InGaBi2 (I-42d)
functional: r²SCAN
calculated energy gap: 0.0 eV

orthorhombic Ag5Sn (#65), (010)-oriented surface, 18.1 Å film
functional: WC
calculated energy gap: 0.0 eV

orthorhombic LaOS (#64), (110)-oriented surface, 8.0 Å film
functional: GGA-PBEsol
calculated energy gap: 1.9 eV
experiment: bulk LaOS (Cmce): band gap 2.56 eV (powder, diffuse reflectance)

NbTa4Mo4 (Imm2)
functional: HSE06
calculated energy gap: 0.0 eV

orthorhombic AgSe2Y (#19), (001)-oriented surface, 6.8 Å film
functional: HSE03
calculated energy gap: 3.0 eV

Li3Ba2TaN4 (C2/c), (001) surface, 4.8 Å film
functional: GW (G0W0@PBEsol)
calculated energy gap: 2.4 eV

tetragonal AsBaSc (#129)
functional: GGA-PBEsol
calculated energy gap: 0.0 eV

RbTlI2 (R-3m), (10-10) surface, 8.7 Å film
functional: HSE06
calculated energy gap: 3.2 eV

hexagonal CdMgSe3Zn (#186), (10-10)-oriented surface, 10.8 Å film
functional: HISS
calculated energy gap: 2.9 eV

orthorhombic N6Nb5Ta3 (#38)
functional: HSEsol
calculated energy gap: 0.0 eV

rhombohedral As2HgK2Na2 (#166)
functional: HSE03
calculated energy gap: 1.1 eV

rhombohedral BiO6SbSr2 (#146)
functional: HSE06
calculated energy gap: 4.1 eV

monoclinic GeMg4O8Sn (#8)
functional: HSE06
calculated energy gap: 4.7 eV

trigonal Mg6Pd2Zn (#164), (11-20)-oriented surface, 6.9 Å film
functional: HISS
calculated energy gap: 0.0 eV

orthorhombic Cd2MgS3 (#71), (001)-oriented surface, 11.3 Å film
functional: HSE06
calculated energy gap: 1.5 eV

monoclinic F6MgMo (#12)
functional: r²SCAN+D3(BJ)+SOC
calculated energy gap: 0.5 eV

monoclinic Co2Ni2Pt (#12), (001)-oriented surface, 4.0 Å film
functional: r²SCAN
calculated energy gap: 0.0 eV

orthorhombic CGe3Sn2 (#44)
functional: HSE06
calculated energy gap: 0.0 eV

monoclinic As4GaIn5N2 (#8)
functional: HSE06
calculated energy gap: 0.0 eV

orthorhombic GeO8TiZr2 (#44)
functional: LDA
calculated energy gap: 2.0 eV

Cs2PdS2 (Immm), (010) surface, 7.4 Å film
functional: PBEsol+DMFT
calculated energy gap: 1.6 eV

Yb2O2S (P-3m1)
functional: r²SCAN
remark: doubtful: two programs disagree under PBEsol; 4f levels left out
calculated energy gap: 3.5 eV

HfO2 (Pmn21), (100) surface, 3.4 Å film
functional: HSE06
calculated energy gap: 5.7 eV
experiment: bulk HfO2 (phase not stated): band gap 5.5 eV (approximate)

monoclinic Nb4Ta2W (#12)
functional: r²SCAN
calculated energy gap: 0.0 eV